Simulation summary

crystal  symmetry  observed  functional  cell volume per atom [Å^3/atom]
TiNF (titanium nitride fluoride)  I41md  -  r2SCAN+D4  12.3
ScPt2In  Fm-3m  -  DFT (r2SCAN)  17.5
K5AuAs2  P63/mmc  volume = 34.15 Å³/atom (diffraction)  r2SCAN+rVV10  33.5
NaTcO4 (sodium pertechnetate)  P4/nbm  -  DFT (r2SCAN)  16.5
RbHTe  P4mm  -  DFT (r2SCAN)  32.0
hexagonal titanium diboride  -  volume = 8.59 Å³/atom (diffraction)  DFT (PBE)  8.6
GeBrF  P21/c  -  r2SCAN+rVV10  22.9
trirutile zinc antimonate  -  volume = 11.19 Å³/atom (diffraction)  r2SCAN+rVV10  11.2
HfAs2 (hafnium diarsenide)  Pnma  -  r2SCAN+rVV10  18.6
post-aragonite strontium carbonate  Pmmn  SrCO3 (Pnma): volume = 12.84 Å³/atom (diffraction)  DFT (r2SCAN)  11.6
NbPS  Immm  volume = 16.08 Å³/atom (diffraction)  r2SCAN+rVV10  16.2
Na3LuSb2F12  Pc  -  DFT (r2SCAN)  12.9
holmium magnesium silicide (Ho2MgSi2)  P4/mbm  -  DFT (r2SCAN)  21.2
intermetallic CaRhSn2  Cmcm  -  DFT (r2SCAN)  22.2
lanthanum selenide (La3Se4)  I-43d  volume = 26.56 Å³/atom (diffraction)  DFT (r2SCAN)  26.9
potassium gold bromide (KAuBr2)  I-42m  -  r2SCAN+rVV10  31.1
Nb2O5 (niobium(V) oxide)  P2/m  Nb2O5 (C2/c): volume = 11.91 Å³/atom (diffraction)  DFT (r2SCAN)  12.2
Na5SbS4Br2  Amm2  -  DFT (PBEsol)  26.9
AlBr3 (aluminum tribromide)  C2/m  AlBr3 (P21/c): volume = 34.16 Å³/atom (293 K, diffraction)  r2SCAN+rVV10  26.9
RaHgTeS  Cmc21  -  DFT (r2SCAN)  34.0
Cr2SeS  C222  -  DFT (r2SCAN)  21.3
intermetallic Pd2CuIn  P4/mmm  -  DFT (PBEsol)  14.9
barium thorium palladium phosphide (Ba2Th3Pd5P5)  P3m1  -  DFT (r2SCAN)  21.9
L12 Pt3Zn  -  volume = 14.75 Å³/atom (diffraction)  DFT (r2SCAN)  14.8
Cu3VTe3S  R3m  -  DFT (r2SCAN)  24.1
Sr2Au2GeSi  P-6m2  -  DFT (r2SCAN)  25.0
Ti4GeC3  R-3m  -  DFT (r2SCAN)  11.8
BrCl (bromine chloride)  Aem2  -  DFT (r2SCAN)  30.6
RbAs4O6Br  R3m  -  r2SCAN+rVV10  19.5
potassium magnesium oxide (K2Mg2O3)  P21/c  -  r2SCAN+rVV10  14.8
Ca4PBr5  C2/m  -  r2SCAN+rVV10  29.9
intermetallic PmDyHg2  Fm-3m  -  DFT (r2SCAN)  26.2